Simulation summary

Within PET-OMat-S (machine-learned potential), SrAg2SnGe in Imm2 is found to have a G_Hill of 23.12 GPa, a VRH Young's modulus of 60.07 GPa, a Poisson's ratio (Voigt–Reuss–Hill average) of 0.299, a vL (polycrystal) of 3.443 km s⁻¹, a transverse wave speed cT in a polycrystalline solid of 1.843 km s⁻¹ and an elastic Debye temperature θD of 212.0 K. ScAu2Sn in I4/mmm was studied in DFT-r2SCAN, where its resistivity–mean free path product in the basal plane equals 11.85 10⁻¹⁶ Ω m² and its c-axis resistivity–mean free path product equals 11.88 10⁻¹⁶ Ω m². As measured, unstrained NbPd3 (I4/mmm) has a volume of 14.90 Å³/atom (diffraction). D022 NbPd3 (-1.5% biaxial strain in the (110) plane) was studied in r2SCAN+SOC, where its average volume per atom equals 15 A^3/atom. HfTiPtS6 in P3m1 was studied in r2SCAN+rVV10, where its lowest q = 0 optical phonon frequency ν_opt (minus sign if imaginary) equals 22.99 1/cm. When unstrained RuAl (Pm-3m) is measured, the band gap is 0 eV (metallic, no gap). Within DFT-HSE06, B2 ruthenium aluminide (+1% biaxial strain in the (110) plane) is found to have a calculated energy band gap of 0.0 eV. Within DFT-HSE06, wurtzite cadmium sulfide (-2.25% uniaxial strain along [1-100]) is found to have a lowest q = 0 optical phonon frequency ν_opt (minus sign if imaginary) of 44.53 1/cm. Within DFT-r2SCAN, Mg2Cd2HgSeTe4 in Cm (-2% biaxial strain in the (010) plane) is found to have a lowest q = 0 optical phonon frequency ν_opt (minus sign if imaginary) of 19.39 1/cm. Measurements on unstrained C (R-3m) find a volume of 8.74 Å³/atom (diffraction). rhombohedral graphite (C) in R-3m (+1% uniaxial strain along [11-20]) was studied in GFN1-xTB (tight binding), where its average volume per atom equals 9 A^3/atom. Within DFT-r2SCAN, In4P2BiSb in P-4m2 is found to have a calculated energy band gap of 0.0 eV. Within r2SCAN+SOC, Mg3Hf2Ru in P4/mmm is found to have a density of states within about 0.2 eV of the Fermi energy of 0.826 states/eV per atom. MgCdZnS3 in P63mc was studied in PET-OMAD-S (machine-learned potential), where its lowest q = 0 optical phonon frequency ν_opt (minus sign if imaginary) equals 26.56 1/cm, its lattice thermal conductivity (κxx + κyy + κzz)/3 at room temperature equals 8.943 W/(m·K), its lattice contribution to the thermal conductivity normal to the c axis at room temperature equals 9.644 W/(m·K), its κL,c(300 K) equals 7.541 W/(m·K) and its average κL at room temperature (isotopically pure) equals 9.259 W/(m·K). SrCaRuH6 in F-43m was studied in DFT-PBEsol, where its transverse wave speed cT in a polycrystalline solid equals 3.039 km s⁻¹ and its elastic Debye temperature θD equals 451.3 K. ZnCdAl2Br8 in P1 (on the lattice of ZnCdAl2Cl8) was studied in r2SCAN+D3(BJ), where its lowest q = 0 optical phonon frequency ν_opt (minus sign if imaginary) equals 34.29 1/cm. ZrPtS3Te in P3m1 (+1% biaxial strain in the (0001) plane) was studied in r2SCAN+D3(BJ), where its cell length a equals 3.756 angstrom, its c-axis length equals 11.35 angstrom, its ρ_calc equals 6.109 g/cm³, its average nearest-neighbor distance equals 2.550 angstrom, its shortest Pt–neighbor distance in the first coordination shell equals 2.478 angstrom and its longest center-to-vertex distance in the Pt coordination polyhedron equals 2.604 angstrom. Zr4CoPd in P4/mmm was studied in r2SCAN+rVV10, where its density of states within about 0.2 eV of the Fermi energy equals 0.818 states/eV per atom, its spin polarization near the Fermi level equals 4.31 % and its maximum local spin moment equals 1.507 μ_B. Within GFN1-xTB (tight binding), Ge5C in P3m1 is found to have a calculated energy band gap of 0.0 eV. Experiment gives ScBO3 (R-3c) a volume of 9.93 Å³/atom (diffraction). Within DFT-r2SCAN, calcite-type scandium borate is found to have an average volume per atom of 10 A^3/atom. Within DFT-PBEsol, BaCaNb2O6 in Fm-3m (at 7.5 GPa) is found to have a lowest q = 0 optical phonon frequency ν_opt (minus sign if imaginary) of -127.6 1/cm. Within DFT-PBEsol, CaPtGeSi2 in I4mm is found to have a density of states within about 0.2 eV of the Fermi energy of 0.275 states/eV per atom, a G_Hill of 40.64 GPa, a VRH Young's modulus of 108.0 GPa, a single-crystal elastic constant C11 of 150.9 GPa, a single-crystal elastic constant C12 of 68.75 GPa and a single-crystal elastic constant C13 of 83.89 GPa. AuNi5Sn2 in I4/mmm was studied in SevenNet-l3i5 (machine-learned potential), where its bulk modulus B0 equals 141 GPa. NaLi3B2F10 in C2/m (+1% biaxial strain in the (001) plane, other dimensions held) was studied in PET-OMat-S (machine-learned potential) (remark: without LO-TO splitting), where its highest optical phonon frequency at Γ equals 1048 1/cm. Within DFT-PBEsol, La2CdCuSi2 in P-6m2 is found to have a lowest q = 0 optical phonon frequency ν_opt (minus sign if imaginary) of 47.41 1/cm. Sc4In2O in I4/mmm was studied in r2SCAN+rVV10, where its formation energy per atom equals -1.3 eV atom⁻¹. Within DFT-r2SCAN, MgZnPoTe in Cc is found to have a formation energy per atom of -0.7 eV atom⁻¹. Within optB88-vdW, Cs2SrSn2Se2S2 in C2/m is found to have a hole eff. mass (directional harmonic avg.) of 0.858 m_e, a G_Hill of 9.75 GPa, a VRH Young's modulus of 25.29 GPa, a highest Γ-point phonon frequency of the simulation cell of 257.1 1/cm, a Poisson's ratio (Voigt–Reuss–Hill average) of 0.296 and a vL (polycrystal) of 2.794 km s⁻¹. Ir2SiGe3 in Pm was studied in PET-OMat-S (machine-learned potential), where its bulk modulus B0 equals 139 GPa. Within DFT-PBEsol, VFeCoAl in F-43m is found to have a lowest q = 0 optical phonon frequency ν_opt (minus sign if imaginary) of 238.4 1/cm. Experimentally, AgAlS2 (chalcopyrite, I-42d) has a refractive index of 2.3. silver aluminum sulfide in P-4m2 was studied in DFT-PBEsol, where its lowest q = 0 optical phonon frequency ν_opt (minus sign if imaginary) equals 64.70 1/cm, its average high-frequency dielectric constant equals 6.137, its polarization-averaged long-wavelength refractive index equals 2.477 and its refractive index difference ne − no equals 0.134. Within r2SCAN-L, molybdenum monocarbide in P21/m is found to have a density of states within about 0.4 eV of the Fermi energy of 0.510 states/eV per atom. Within DFT (LDA), CuPt-ordered Ga2AsSb in R3m is found to have an average volume per atom of 25 A^3/atom. Within DFT-PBEsol, BaSr3In4N4 in I4mm is found to have an average volume per atom of 21 A^3/atom. omega-phase titanium (-1.2% uniaxial strain along [1-100]) was studied in AM05 (remark: doubtful: the average over energy may be far from the value at the Fermi level itself, and can even change the other way), where its density of states within about 0.2 eV of the Fermi energy equals 0.997 states/eV per atom.